DFT results

## hafnium titanium oxide (HfTi₂O), slab model of the (100) surface, ca. 9 Å thick, in the ordered crystal's own setting
mBEEF results
average DOS within approximately ±0.2 eV of the Fermi level: 0.776 states/eV per atom

## Hf5TiC6 (space group P-3m1), Mn substituting for Hf (site 3 of 3), 1 in 20
DFT-r2SCAN results
average DOS within approximately ±0.4 eV of the Fermi level: 0.132 states/eV per atom
spin polarisation of the electronic states near the Fermi level: 0.56 %
net spin magnetisation per cell: 2.873 Bohr magnetons
highest spin magnetic moment among all atomic sites: 2.950 Bohr magnetons

## Ca2TiIr3 (space group P63/mmc), Mn substituting for Ti, 1 in 6
PET-OMat-S (machine-learned potential) results
ΔE_sub: 1.3 eV

## triclinic intermetallic YRuAl₁₁ (space group #2)
v2-sregTM results
average DOS within approximately ±0.4 eV of the Fermi level: 0.410 states/eV per atom

## trigonal cobalt nickel germanide (CoNi₆Ge₄) (space group #156), neutral Ge vacancy (VGe) (next to 10 Ni), 33 atoms/cell
DFT-HSE06 results
average DOS within approximately ±0.4 eV of the Fermi level: 0.399 states/eV per atom

## tetragonal yttrium palladium telluride (Y₂Pd₉Te) (space group #123), Sc incorporated on the Y sublattice (ScY), on 1 of 4 sublattice sites
PET-OMAD-S (machine-learned potential) results
ΔE_sub: 0.0 eV

## tetragonal LaSF (space group #129)
DFT-HSE06 results
calculated bandgap: 2.3 eV
experimental value: optical gap = 2.8 eV (at an unstated temperature)

## cesium rhenium chloride (CsReCl₆), slab model of the (112̄0) surface, thickness t ≈ 14 Å (ordered-cell indices), Br substitution at the outermost Cl sites
DFT-r2SCAN results
magnetization M: 0.2 Bohr magnetons per atom

## tetragonal praseodymium manganese silicide (PrMnSi) (space group #129), (100)-oriented surface, d_slab = 3.9 Å
r2SCAN+SOC results
remark: doubtful: it includes the strain energy of another functional's geometry
surface energy γ: 1.2 J m⁻²

## triclinic hafnium tantalum aluminum carbide (HfTa₂AlC₄) (space group #1)
N12 results
average DOS within approximately ±0.4 eV of the Fermi level: 0.184 states/eV per atom

## tetragonal HfGeO₄ (space group #141), neutral H in an interstitial position (Hᵢ), 36 atoms/cell
DFT-HSE06 results
maximum host-atom displacement: 0.556 Å

## Ni4ZnAl3 (space group P4/mmm), (110) surface, 6.1 Å film
HSE12 results
average DOS within approximately ±0.2 eV of the Fermi level: 0.268 states/eV per atom